We ran r2SCAN+rVV10 on triclinic OsC2O2I2 (P-1) and found that its mean atomic volume is 22.8 Å³ per atom.
We ran HSE06 on triclinic BaCHF2 (P-1) and found that its computed smallest direct gap is 4.99 eV and its computed energy gap including spin-orbit interaction is 4.99 eV.
When hexagonal Rh3Sn (P63/mmc) is calculated with r2SCAN, the calculated density is 11.74 g/cm3, the atomization energy per atom is 5.16 eV per atom and the DOS at EF is 0.785 per eV per atom.
When monoclinic CaYGaGeO6 (P21) is calculated with r2SCAN+rVV10, the E_form is -2.83 eV per atom.
We ran PBEsol on NpZr2C2N (P4/nmm) and found that its mean atomic volume is 13.1 Å³ per atom.
When BaSrSiO4 (P212121) is calculated with PBEsol ΔSCF, the Stokes shift energy of trivalent cerium is 0.29 eV.
When HfW8Al (P4/m) is calculated with r2SCAN, the total magnetic moment per atom is 0.00 μB/atom.
When monoclinic BaMn15S16 (Cm) is calculated with r2SCAN, the calculated density is 3.44 g/cm3, the signed distance to the hull of all other phases (positive above) is 41 meV atom⁻¹ and the atomization energy per atom is 4.22 eV per atom.
When monoclinic LiAg24Ca7F48 (Cm) is calculated with r2SCAN, the mean atomic volume is 15.3 Å³ per atom.
We ran HSE06 on orthorhombic Pb4Ti2Ta2O13 (C2221) and found that its total magnetic moment per atom is 0.00 μB/atom.
We ran HSE06 on monoclinic ordered CuGa0.5Al0.5O2 (Pc) and found that its computed smallest direct gap is 1.47 eV, its computed energy gap including spin-orbit interaction is 1.41 eV, its calculated density is 5.19 g/cm3 and its signed distance to the hull of all other phases (positive above) is 145 meV atom⁻¹. In the lab, CuGa0.5Al0.5O2 (alloy, R-3m) shows a band gap of 2.84 eV (optical absorption).
We ran r2SCAN+rVV10 on the (10-1) surface plane of monoclinic Na3Mg4CdOF11 (Pm) and found that its specific surface energy is 0.85 J/m2.